Calculated properties

Within PBE, GeSi2N4 in R3m, #160 (+1.5% [0001] uniaxial strain) is found to have a lowest optical phonon at the zone centre (negative if imaginary) of 212.3 cm⁻¹ and a mean electronic relative permittivity of 5.898.
9R Li in R-3m (-1% uniaxial strain along [0001]) was studied in BLYP, where its density of states within about 0.2 eV of the Fermi level equals 0.490 states/eV per atom, its mean Fermi velocity equals 7.625 10⁵ m/s, its energy relative to the unstrained cell equals 0.240 meV/atom and its uniaxial stress, positive in tension equals -0.274 GPa.
Within PBE, Sr2PtO2S2 in Imm2 is found to have a longest distance from O to its first shell of neighbours of 2.105 Å.
B6P5N in Cm, #8 was studied in HSE06@PBE, where its calculated band gap equals 2.03 eV.
Within rev-vdW-DF2, zinc-blende AlSb is found to have a volume of 30.2 Å³ per atom. In experiments on it, the volume is 28.86 Å³/atom (diffraction).
An ultrathin sheet of InTe (ε_biax = -1% in plane) was studied in PET-OMAD-S (machine-learned potential), where its lowest optical phonon at the zone centre (negative if imaginary) equals 28.70 cm⁻¹.
Within LDA, MoW in Cmme, #67 (under biaxial strain of -1.6% in the (001) plane) is found to have a volume of 15.1 Å³ per atom.
2H-Si (under biaxial strain of -2.25% in the (0001) plane) was studied in PBEsol (remark: without LO-TO splitting), where its highest zone-center phonon frequency equals 524 cm⁻¹. Measurements on unstrained Si (4-layer polytype, P63/mmc) find a highest zone-centre phonon of 516 cm⁻¹ (powder, Raman at room temperature).
Within r2SCAN, PbSn3Ge4Si4 in Cm, #8 (-0.5% [010] uniaxial strain) is found to have a longest distance from Ge to its first shell of neighbours of 2.662 Å and a mean transverse strain of 0.105 %.
Zn3PbSe2Te2 in Cm, #8 was studied in PBEsol, where its mean distance from the Zn site to its 4 nearest neighbours equals 2.577 Å.
MnVAs in P4/nmm, #129 (under biaxial strain of +1.5% in the (100) plane) was studied in PBE (remark: doubtful: the cells may differ in a second way, such as a distortion that only some of them made, so their differences needn't come from the stated change), where its net magnetic moment equals 0.76 μB per atom.
Within LDA, AlGa7Zn4 in Amm2, #38 (lattice parameters set to Au4Ga7Al values) is found to have a density of states within about 0.4 eV of the Fermi level of 0.349 states/eV per atom.
Within RPBE, Sn3N4 in P31c, #159 is found to have a calculated smallest direct gap of 0.403 eV. When Sn3N4 (γ, spinel, Fd-3m) is measured, the band gap is 1.6 eV (direct, approximate).
Within LDA, GeSi5 in P3m1, #156 (remark: doubtful: it includes the strain energy of another functional's geometry) is found to have a formation energy of 0.01 eV per atom.
Pt3NiAl4 in R3 was studied in LDA (remark: doubtful: it includes the strain energy of another functional's geometry), where its formation energy equals -0.97 eV per atom.
Within PBEsol, Sn2LaKO6 in P4/mmm, #123 (+2% strain along the [001] axis, no transverse cell relaxation) is found to have a mean distance to the nearest neighbour of 2.205 Å, a shortest distance from Sn to its first shell of neighbours of 2.052 Å and a longest distance from Sn to its first shell of neighbours of 2.122 Å.
Within rigid-ion Morse (force field), ZrSi2O6 in C222 (-2.4% biaxial strain in the (001) plane) is found to have an energy relative to the unstrained cell of 5.553 meV/atom and a mean in-plane stress, positive in tension of -2.092 GPa.
PtSi2C2Sn in Imm2, #44 was studied in PBE (remark: doubtful), where its density of states within about 0.2 eV of the Fermi level equals 0.185 states/eV per atom.
Within PET-OMat-S (machine-learned potential), Au4AgSb in P-6m2, #187 is found to have a formation energy of 0.02 eV per atom.
Within PBEsol, rock-salt ScN in Fm-3m is found to have a formation energy of -2.09 eV per atom. Experimentally, it has a formation enthalpy of -285 kJ/mol (298 K).
Within PBE, Al2GaInN4 in P-42m, #111 is found to have a mean electron effective mass of 0.20 electron masses.
WInAs3 in R-3c, #167 (lattice parameters set to LaWAs3 values) was studied in TPSS, where its density of states within about 0.2 eV of the Fermi level equals 0.623 states/eV per atom.
quartz (SiO2) in P3221, #154 was studied in rVV10, where its formation energy equals -2.90 eV per atom. As measured, it has a formation enthalpy of -911 kJ/mol (α-quartz, 298 K).
Al2PAs in R3m, #160 was studied in PBEsol, where its formation energy equals -0.51 eV per atom.